crystal  symmetry  method  remark  result  experiment
orthorhombic Cd1 Cs1 Gd1 Se3  Cmcm  r²SCANh  -  lattice constant a 4.314 Å; lattice constant b 16.075 Å; lattice constant c 11.260 Å  a = 4.278, b = 15.832, c = 11.155 Å (153 K, diffraction, on the paper's own axes)
CsCl-type thallium(I) iodide  Pm-3m  BLYP  negative for an imaginary frequency, so the structure is unstable in this method  TO phonon at Γ -25.8 cm⁻¹  zone-centre TO phonon 52 cm⁻¹ (CsCl type)
Sm-211 (BaSm2CuO5)  -  revPBE+D3  4f moments left out  spin moment of Cu 0.55 μB  -
VOCl  Pmmn  DFT (r2SCAN)  -  cohesive energy 5.14 eV per atom  -